Calculated properties

Ge3La4Se3Y2 (space group C2/m) | DFT (r2SCAN) | volume: 29 Å³/atom
Ag4BiPt4 (space group I4/mmm) | DFT-PBEsol | volume: 17 Å³/atom
Pb2CdSnSe2S2 (space group Pm), -1.6% biaxial strain in the (100) plane | DFT (r2SCAN) | volume: 25 Å³/atom
Co2GeMoSi2Ti3 (space group Imm2) | MACE-MPA-0 (machine-learned potential) | volume: 14 Å³/atom
CCl2F2 (space group Fdd2), under 1 GPa | SevenNet-l3i5+D3(BJ) (machine-learned potential) (remark: doubtful: it relaxed to a cell whose proportions differ from the given one's by over 8%) | volume: 18 Å³/atom
CoCu6Ni (space group P4/mmm) | PET-OMat-S (machine-learned potential) | volume: 12 Å³/atom
HfNO2Y (space group I2_12_12_1) | MACE-MPA-0 (machine-learned potential) | volume: 13 Å³/atom
Al5As3InP3 (space group P3m1) | MS1 | volume: 23 Å³/atom
Ag3F7Fe (space group Cmmm) | PET-OMat-S (machine-learned potential) | volume: 15 Å³/atom
GeSe (space group F-43m), under 2 GPa | r2SCAN+rVV10 | volume: 29 Å³/atom; vs measured: GeSe (Pnma) at ambient pressure: volume 22.91 Å³/atom (diffraction)
ordered C2Se0.5S2.5 (space group Pc), under 2 GPa | rVV10 | volume: 18 Å³/atom
CeCo3B2 (space group P6/mmm), +2% biaxial strain in the (0001) plane | DFT-PBEsol | volume: 11 Å³/atom; vs measured: unstrained CeCo3B2 (P6/mmm): volume 11.23 Å³/atom (diffraction)
Fe2P2O7 (space group P21/c) | DFT (r2SCAN) | volume: 11 Å³/atom; vs measured: volume 10.37 Å³/atom (296 K, diffraction)
N3NbSr2 (space group C2/c) | DFT (r2SCAN) | volume: 18 Å³/atom
N4Nb2TaV (space group Pmm2) | LAK | volume: 11 Å³/atom
Mg3MoN4 (space group C2/m) | hybrid DFT (HSE06) | volume: 12 Å³/atom
C3Pb3Si4 (space group R3m) | DFT-PBEsol | volume: 19 Å³/atom
ordered ZrS0.2Se1.8 (space group P3m1), (0001)-plane biaxial strain: -1% | HSE06+D3 | volume: 25 Å³/atom
Ni5Pt4 (space group I4/mmm), (001)-plane biaxial strain: +1.6% | SevenNet-l3i5 (machine-learned potential) | volume: 13 Å³/atom
Br8C10N2 (space group P2_1/c), under 1 GPa | rVV10 | volume: 19 Å³/atom
HgMg7S6Se2 (space group P3m1) | DFT-PBEsol | volume: 24 Å³/atom
tetrabasic lead sulfate (O8Pb5S), (001)-plane biaxial strain: -1% | DFT-PBEsol | volume: 17 Å³/atom; vs measured: unstrained O8Pb5S (P21/c): volume 17.52 Å³/atom (diffraction)
SbSc (space group P6_3/mmc), initial structure: wurtzite | DFT-PBEsol | volume: 30 Å³/atom; vs measured: SbSc (Fm-3m): volume 25.14 Å³/atom (diffraction)
Ir6MoNb (space group P-6m2), +1.6% uniaxial deformation along [1-100] | PET-MAD-S 1.6 (machine-learned potential) | volume: 15 Å³/atom
AsNbSbTa (space group Cm) | DFT-PBEsol | volume: 19 Å³/atom
La2NiAlO6 (space group R-3), no spin | DFT-PBEsol | volume: 11 Å³/atom
C12H12Br2Cl2AuN2 (space group P-1), +2.4% uniaxial deformation along [100] | r2SCAN+rVV10 | volume: 12 Å³/atom
NiPdPt2Sc4 (space group R-3m) | DFT (r2SCAN) | volume: 17 Å³/atom
MgMoN2 (space group P63/mmc), -0.5% uniaxial strain along [11-20] | DFT-PBEsol | volume: 10 Å³/atom; vs measured: unstrained MgMoN2 (P63/mmc): volume 9.68 Å³/atom (298 K, diffraction)
Cu2GeSe3TeZn (space group Cm) | DFT-PBEsol | volume: 23 Å³/atom
Pd5Ag (space group C2/m), +2% biaxial strain in the (001) plane | optB88-vdW | volume: 16 Å³/atom
Cr5Mo2 (space group I4/mmm) | DFT-PBEsol | volume: 12 Å³/atom